First-principles data

1. SnCo2Mn (space group Fm-3m, No. 225): TM density of states N(E) averaged over approximately EF ± 0.2 eV 0.337 states/eV per atom, ⟨vF⟩ 5.224 10⁵ m/s, spin polarization near EF 80.71 %, maximum local spin moment 3.159 μB; vs measured: ordered moment 3.6 μB (L2_1, for Mn)
2. MoTaCr2C4 (space group Pmm2, No. 25), ε_[010] = -1.5%, uniaxial: DFT-PBEsol density of states N(E) averaged over approximately EF ± 0.2 eV 0.472 states/eV per atom, strain energy 5.224 meV/atom, uniaxial normal stress (compression negative) -11.42 GPa
3. Sn2TaS6 (space group R-3, No. 148), keeping the VSn2S6 lattice: DFT (LDA) density of states N(E) averaged over approximately EF ± 0.2 eV 0.211 states/eV per atom
4. Co5Pt2Fe3 (space group P4/mmm, No. 123): DFT-r2SCAN (remark: doubtful) density of states N(E) averaged over approximately EF ± 0.2 eV 0.517 states/eV per atom
5. L21 Co2MnGe, ε_biax = +1.6% in the (001) plane, all other strains zero: BLYP density of states N(E) averaged over approximately EF ± 0.2 eV 0.394 states/eV per atom, ⟨vF⟩ 4.557 10⁵ m/s, spin polarization near EF 71.26 %, maximum local spin moment 3.088 μB, strain energy 7.111 meV/atom, average in-plane stress (tensile positive) 5.323 GPa; vs measured: unstrained Co2MnGe (Fm-3m): ordered moment 3.25 μB (for Mn, XMCD)
6. Ga2NiIr2CrTi2 (space group P-4m2, No. 115): LDA (VWN) density of states N(E) averaged over approximately EF ± 0.2 eV 0.575 states/eV per atom, spin polarization near EF -28.58 %, maximum local spin moment 1.193 μB
7. Nb2HfP (space group Cmcm, No. 63), under 10 GPa pressure: DFT (LDA) density of states N(E) averaged over approximately EF ± 0.2 eV 0.474 states/eV per atom
8. NiPd5 (space group C2/m, No. 12): DFT-r2SCAN density of states N(E) averaged over approximately EF ± 0.2 eV 1.219 states/eV per atom, spin polarization near EF -73.85 %, maximum local spin moment 1.111 μB
9. Mo2TaSe6 (space group Cm, No. 8), (001) in-plane biaxial strain of -2.4%: DFT (LDA) density of states N(E) averaged over approximately EF ± 0.2 eV 0.452 states/eV per atom
10. SnHgSTe (space group I-4m2, No. 119): DFT (LDA) density of states N(E) averaged over approximately EF ± 0.2 eV 0.317 states/eV per atom
11. AlFe4Hf (space group F-43m, No. 216), parallel spins: DFT-r2SCAN density of states N(E) averaged over approximately EF ± 0.2 eV 0.779 states/eV per atom, spin polarization near EF -25.35 %, maximum local spin moment 2.268 μB
12. hexagonal zirconium monoxide, (0001) in-plane biaxial strain of +1%: TPSS density of states N(E) averaged over approximately EF ± 0.2 eV 0.056 states/eV per atom